Computed values

ω-molybdenum | r²SCAN (remark: without LO-TO splitting) | ω<sub>max</sub>(Γ): 190 cm^-1
BaCaBeSb<sub>2</sub> in Cmc2<sub>1</sub>, #36, +1.6% biaxial strain in the (100) plane, other dimensions held | PET-OMat-S (machine-learned potential) | lowest optical phonon frequency at Γ (imaginary shown as negative): 50.87 cm^-1
AlB2-type yttrium diboride | WC | computed band gap: 0.00 eV [experimental value: band gap 0 eV (metallic, no gap)]
ZrWMo in I4mm, #107 | MACE-MPA-0 (machine-learned potential) | lowest optical phonon frequency at Γ (imaginary shown as negative): 129.3 cm^-1
LaZr<sub>2</sub>Ir<sub>2</sub> in I4/mmm, #139, on the lattice of LaTa2Ir2 | r²SCAN | basal-plane ρ<sub>e</sub>-ph at room temperature: 27.25 micro-ohm cm | ρ<sub>ph</sub>(300 K) along c: 46.40 micro-ohm cm | EPC constant λ: 0.422 | electron mean free path λ (300 K): 5.374 nm
SnSi<sub>5</sub> in Cmc2<sub>1</sub>, #36 | GFN1-xTB (tight binding) | polycrystalline shear modulus in the Voigt-Reuss-Hill approximation: 29.35 GPa | E<sub>VRH</sub>: 77.54 GPa | Poisson's ratio (Voigt–Reuss–Hill average): 0.321 | theoretical Vickers hardness (H<sub>v</sub>, empirical model): 4.432 GPa | polycrystalline longitudinal elastic wave velocity v<sub>l</sub>: 6.211 km/s | isotropic aggregate V<sub>S</sub>: 3.188 km/s
In<sub>2</sub>AlP<sub>2</sub>As in I-4m2, #119, +0.8% biaxial strain in the (001) plane | GFN1-xTB (tight binding) | lowest optical phonon frequency at Γ (imaginary shown as negative): 33.14 cm^-1
Ag<sub>2</sub>HgSiSe<sub>4</sub> in I-42m, #121 | r²SCAN50 | computed band gap: 3.26 eV
VSnS<sub>2</sub>Se<sub>2</sub> in P-3m1, #164, +1% biaxial strain in the (0001) plane | HSEsol | magnetization M: 0.17 μB/atom
Sc<sub>2</sub>CoIn in P4/mmm, #123, -1% biaxial strain in the (100) plane | PET-OMat-S (machine-learned potential) | volume: 18.7 Å³/atom
KNbTe2 in P-6m2 | r²SCAN | volume: 28.4 Å³/atom
Cd<sub>3</sub>Zn<sub>2</sub>Se<sub>3</sub>STe in Cm, #8, +2% uniaxial strain along [010], other dimensions held | Stillinger-Weber (force field) (remark: without LO-TO splitting) | ω<sub>max</sub>(Γ): 398 cm^-1
CsY<sub>2</sub>TlSe<sub>4</sub> in P-6m2, #187 | PBEsol | elastic constant C<sub>13</sub>: 26.58 GPa | elastic constant C<sub>33</sub>: 78.26 GPa | elastic constant C<sub>44</sub>: 24.56 GPa | Poisson's ratio (Voigt–Reuss–Hill average): 0.263 | polycrystalline longitudinal elastic wave velocity v<sub>l</sub>: 3.518 km/s | isotropic aggregate V<sub>S</sub>: 1.996 km/s
C<sub>4</sub>O<sub>6</sub> in P2<sub>1</sub>/c, #14 | SevenNet-0+D3(BJ) (machine-learned potential) (remark: doubtful: it relaxed to a cell whose proportions differ from the given one's by over 8%) | volume: 10.8 Å³/atom
Lu<sub>2</sub>RuNi<sub>3</sub> in R-3m, #166, -1.2% biaxial strain in the (10-10) plane | PET-OMat-S (machine-learned potential) (remark: without LO-TO splitting) | ω<sub>max</sub>(Γ): 286 cm^-1
CaMgSe<sub>2</sub> in R-3m, #166 | PBEsol | formation energy per atom: -1.64 eV/atom
NbPt<sub>4</sub> in I4/m, #87 | HSEsol+SOC | volume: 15.1 Å³/atom
Mg<sub>2</sub>Co<sub>3</sub>Ga in R-3m, #166, -1% biaxial strain in the (0001) plane | LDA (VWN) | magnetization M: 0.57 μB/atom
CaEu2Zn2Ga in I4mm | PBEsol+U | mean density of states in a window of roughly ±0.4 eV centred on E<sub>F</sub>: 0.629 states/eV per atom | degree of spin polarisation around E<sub>F</sub>: 5.02 % | maximum spin magnetic moment on a single atom: 6.756 μB
Y<sub>3</sub>Au<sub>2</sub>Ga in P4/mmm, #123, +1.5% uniaxial strain along [100] | r²SCAN | c: 10.72 Å | mass density: 8.757 g/cm³ | mean nearest-neighbour distance: 3.094 Å | minimum distance from Ga to its nearest neighbors: 3.103 Å | d<sub>max</sub> from Ga to its first coordination shell: 3.103 Å | mean lateral strain ε<sub>lat</sub>: -0.513 %
Ba5SrTe2Se4 in C2/m | HSE06 | formation energy per atom: -2.19 eV/atom
MnGaSn in I4mm, +0.5% biaxial strain in the (001) plane | HSE06 | volume: 20.2 Å³/atom
cinnabar (mercury(II) sulfide), +0.8% biaxial strain in the (11-20) plane | PBEsol+D3 | volume: 20.4 Å³/atom [experimental value: unstrained HgS (P3221): volume 23.55 Å³/atom (diffraction)]
ScKF<sub>4</sub> in P4/mmm, #123 | PBEsol | static k value: 16.8